1. Fe3Co8Pd (P2/m, #10), (010)-plane biaxial strain: +2%: PBEsol lattice parameter a 5.102 angstrom, b-axis lattice constant 3.421 angstrom, cell length c 8.061 angstrom, ρ_calc 9.273 g cm⁻³, ⟨dNN⟩ 2.459 angstrom, smallest first-neighbour distance of palladium 2.547 angstrom
2. Li2NaGa2 (I4/mmm, #139): PBEsol (remark: doubtful) lattice parameter a 4.882 angstrom
3. Mg2ZnO3 (P-3m1, #164), (0001)-plane biaxial strain: +3%: PBEsol lattice parameter a 3.086 angstrom, cell length c 7.192 angstrom, ρ_calc 4.534 g cm⁻³, ⟨dNN⟩ 2.139 angstrom, smallest first-neighbour distance of magnesium 2.131 angstrom, longest Mg–X distance (X = first-shell neighbor) 2.149 angstrom
4. NiAs-type VS (P63/mmc): PBE lattice parameter a 3.169 angstrom, cell length c 6.120 angstrom, ρ_calc 5.179 g cm⁻³, ⟨dNN⟩ 2.385 angstrom; vs experiment: a = 3.33, c = 5.82 Å (NiAs type), density = 4.89 g/cm³ (hexagonal, theoretical density)
5. TbFe4Al8 (I4/mmm): PBE lattice parameter a 8.707 angstrom, cell length c 5.023 angstrom
6. ordered GeS0.5Se0.25Te0.25 (I-4m2, #119): PBE lattice parameter a 5.677 angstrom, cell length c 11.25 angstrom, ρ_calc 5.142 g cm⁻³, ⟨dNN⟩ 2.723 angstrom, smallest first-neighbour distance of selenium 2.843 angstrom, longest Se–X distance (X = first-shell neighbor) 2.906 angstrom
7. Ta3CN2 (P-3m1, #164): PBEsol lattice parameter a 2.952 angstrom, cell length c 17.36 angstrom, ρ_calc 14.77 g cm⁻³, ⟨dNN⟩ 2.223 angstrom
8. NaMoS3 (Pm-3m, #221): LDA lattice parameter a 4.659 angstrom, ρ_calc 3.532 g cm⁻³, ⟨dNN⟩ 2.523 angstrom, smallest first-neighbour distance of sulfur 2.330 angstrom, longest S–X distance (X = first-shell neighbor) 2.330 angstrom
9. Ni4In7Sb (R3m, #160), (0001)-plane biaxial strain: -1.2%: PBE lattice parameter a 4.348 angstrom, cell length c 44.08 angstrom, ρ_calc 8.010 g cm⁻³, ⟨dNN⟩ 2.667 angstrom, smallest first-neighbour distance of antimony 2.653 angstrom, longest Sb–X distance (X = first-shell neighbor) 2.672 angstrom
10. SnSi2O6 (C2), -1% uniaxial strain along [001]: PBEsol lattice parameter a 9.253 angstrom, b-axis lattice constant 4.867 angstrom, cell length c 5.630 angstrom, ρ_calc 3.549 g cm⁻³, ⟨dNN⟩ 1.662 angstrom, smallest first-neighbour distance of silicon 1.622 angstrom
11. TiSiC2 (P3m1, #156), (0001)-plane biaxial strain: +0.8%: PBEsol lattice parameter a 3.229 angstrom, cell length c 20.67 angstrom, ρ_calc 3.559 g cm⁻³, ⟨dNN⟩ 1.924 angstrom, smallest first-neighbour distance of titanium 1.973 angstrom, longest Ti–X distance (X = first-shell neighbor) 2.090 angstrom
12. ordered GaTe0.5Se0.5 (P3m1, #156), (0001)-plane biaxial strain: +0.8%: PBE+D3(BJ) lattice parameter a 3.970 angstrom, cell length c 16.06 angstrom, ρ_calc 5.244 g cm⁻³, ⟨dNN⟩ 2.522 angstrom, smallest first-neighbour distance of selenium 2.537 angstrom, longest Se–X distance (X = first-shell neighbor) 2.538 angstrom
13. Hf2Ni2Sn (P4/mbm), +1% uniaxial strain along [001]: PBE lattice parameter a 7.057 angstrom, cell length c 3.422 angstrom, ρ_calc 11.56 g cm⁻³, ⟨dNN⟩ 2.639 angstrom, smallest first-neighbour distance of nickel 2.513 angstrom, longest Ni–X distance (X = first-shell neighbor) 2.786 angstrom
14. ordered SnS0.4Se0.4Te0.2 (Imm2, #44), (010)-plane biaxial strain: +0.75%: PBEsol lattice parameter a 4.221 angstrom, b-axis lattice constant 5.956 angstrom, cell length c 21.15 angstrom, ρ_calc 5.891 g cm⁻³, ⟨dNN⟩ 2.891 angstrom, smallest first-neighbour distance of tin 2.828 angstrom
15. Au5Sn (R32, #155), (0001)-plane biaxial strain: +0.75%: r²SCAN (remark: doubtful: the k-mesh, or the interpolation on it, may be too coarse) lattice parameter a 5.156 angstrom, cell length c 14.48 angstrom, ρ_calc 16.49 g cm⁻³, ⟨dNN⟩ 2.937 angstrom, smallest first-neighbour distance of tin 2.971 angstrom, longest Sn–X distance (X = first-shell neighbor) 2.977 angstrom; vs experiment: unstrained Au5Sn (ζ', hcp, R32): density = 17.08 g/cm³; unstrained Au5Sn (R32): a = 5.092, c = 14.333 Å (diffraction)
16. LaRhAs (I41md, #109), -1.5% [110] uniaxial strain: r²SCAN lattice parameter a 4.176 angstrom, cell length c 15.08 angstrom, ρ_calc 8.003 g cm⁻³, ⟨dNN⟩ 2.695 angstrom, smallest first-neighbour distance of lanthanum 3.169 angstrom, longest La–X distance (X = first-shell neighbor) 3.297 angstrom; vs experiment: unstrained LaRhAs (I41md): a = 4.187, c = 14.95 Å (diffraction)
17. CaSc2NbO6 (R32): PBE lattice parameter a 5.647 angstrom, cell length c 13.82 angstrom, ρ_calc 4.161 g cm⁻³, ⟨dNN⟩ 2.000 angstrom, smallest first-neighbour distance of oxygen 1.927 angstrom, longest O–X distance (X = first-shell neighbor) 2.223 angstrom
18. ScMo2Cr (P2/m, #10), (100)-plane biaxial strain: -2%: PBEsol lattice parameter a 2.816 angstrom, b-axis lattice constant 4.222 angstrom, cell length c 5.110 angstrom, ρ_calc 8.014 g cm⁻³, ⟨dNN⟩ 2.602 angstrom, smallest first-neighbour distance of chromium 2.578 angstrom
19. FeCoSi (Pnma, #62): PBE lattice parameter a 4.874 angstrom, b-axis lattice constant 3.783 angstrom, cell length c 7.143 angstrom; vs experiment: a = 4.942, b = 3.776, c = 7.172 Å (powder, Guinier X-ray diffraction, on the paper's own axes)
20. ordered Mg0.6Zn0.4S (Immm, #71): PBEsol lattice parameter a 3.620 angstrom, b-axis lattice constant 5.122 angstrom, cell length c 18.07 angstrom, ρ_calc 3.608 g cm⁻³, ⟨dNN⟩ 2.529 angstrom, smallest first-neighbour distance of magnesium 2.561 angstrom
21. YScTa2O8 (P2, #3): r²SCAN lattice parameter a 4.973 angstrom, b-axis lattice constant 5.685 angstrom, cell length c 5.201 angstrom, ρ_calc 7.055 g cm⁻³, ⟨dNN⟩ 1.968 angstrom, conventional unit-cell parameter β 93.24 °
22. EuTiO3 (I4/mcm, #140): LDA lattice parameter a 5.368 angstrom, cell length c 7.779 angstrom, ρ_calc 7.342 g cm⁻³, ⟨dNN⟩ 2.044 angstrom, smallest first-neighbour distance of oxygen 1.938 angstrom, longest O–X distance (X = first-shell neighbor) 1.945 angstrom; vs experiment: a = 5.512, c = 7.816 Å (tetragonal perovskite, 100 K, synchrotron powder XRD); EuTiO3 (perovskite type, Pm-3m): density = 6.952 g/cm³ (X-ray cell volume)
23. CoPtGeSi (Pm, #6): PBE lattice parameter a 5.368 angstrom, b-axis lattice constant 3.530 angstrom, cell length c 6.060 angstrom, ρ_calc 10.26 g cm⁻³, ⟨dNN⟩ 2.383 angstrom, conventional unit-cell parameter β 90.64 °
24. CdZnC4N4S4 (I-4), -1.2% uniaxial strain along [001]: PBEsol lattice parameter a 11.05 angstrom, cell length c 4.625 angstrom, ρ_calc 2.409 g cm⁻³, ⟨dNN⟩ 1.459 angstrom, smallest first-neighbour distance of carbon 1.175 angstrom, longest C–X distance (X = first-shell neighbor) 1.175 angstrom; vs experiment: unstrained CdZnC4N4S4 (I-4): a = 11.135, c = 4.376 Å (X-ray diffraction)